DFT results

ordered InAs0.5Sb0.5 (Pmn21), (1 0 0) surface, slab thickness = 6.8 Å by PBE+D3(BJ) (remark: doubtful: it includes the strain energy of another functional's geometry) -> surface energy 0.58 J/m2
Ge3C (P-6m2), (11-20) surface, slab thickness = 9.0 Å by DFT (PBE) (remark: doubtful: it includes the strain energy of another functional's geometry) -> surface energy -0.27 J/m2
wurtzite AlAs (P63mc), (10-10) surface, 10.4 Å film by rev-vdW-DF2 -> ionization energy 5.52 eV; vs observed: AlAs (F-43m): ionisation energy 6 eV
tetragonal zirconium(IV) oxide, Ta(Zr) defect, on 1 of 8 sublattice sites by DFT (PBEsol) -> net spin moment of the cell 0.904 μB, largest spin moment on one atom 0.276 μB
MgHg4S5 (R3m) by DFT (PBE) (remark: doubtful: the gap is so narrow that the bands may be crossed or inverted) -> calculated smallest direct gap 0.098 eV
ordered Sc0.75In0.25N (Cmmm) by DFT-LDA -> lattice constant a 6.287 Å, lattice constant b 8.987 Å, lattice constant c 3.171 Å
ordered Cd0.5Zn0.5S (P63mc), (10-10) surface, slab thickness = 3.5 Å by DFT (PBE) -> electron affinity 3.79 eV
ordered In0.75Al0.25Sb0.125As0.875 (Amm2) by DFT (PBE) -> mean distance from As to its 4 nearest neighbours 2.643 Å
ordered Hf0.75Zr0.25S2 (P2/m) by PBE+D3(BJ) -> volume 21.7 Å³/atom
ordered Pt2Ge0.5Si0.5 (C2/m), (0 1 0) surface, slab thickness = 8.0 Å by DFT (PBE) -> work function 5.00 eV
ordered BeZn2Te0.5SSe1.5 (Cm) by HSE06@PBE -> calculated band gap 2.35 eV
ZnTe (P63mc), (10-10) surface, 3.7 Å film by HSE06@PBE -> calculated band gap 2.87 eV; vs observed: bulk ZnTe (F-43m): band gap 2.26 eV